Task: estimate the HSE03 result for scandium indium aluminum oxide (Sc2InAlO6) [No. 146].
Answer: calculated direct band gap 5.018 eV

Experimentally, MoSe1.5Te0.5 (alloy, P63/mmc) has an optical gap of 1.42 eV (1 layer, photoluminescence peak).
Task: estimate the PBE0@PBE result for ordered MoSe1.5Te0.5 [No. 156].
Answer: calculated direct band gap 2.363 eV

As measured, NbLiO3 (R3c) has a smallest direct gap of 4.12 eV (optical absorption).
Q: What does HSE06@PBE give for paraelectric NbLiO3?
A: The calculated direct band gap is 4.533 eV.

In experiments on GeO2 (rutile, P42/mnm), the band gap is 4.68 eV (10 K, optical absorption).
Task: estimate the HSE06@PBE result for α-cristobalite GeO2.
Answer: calculated direct band gap 5.095 eV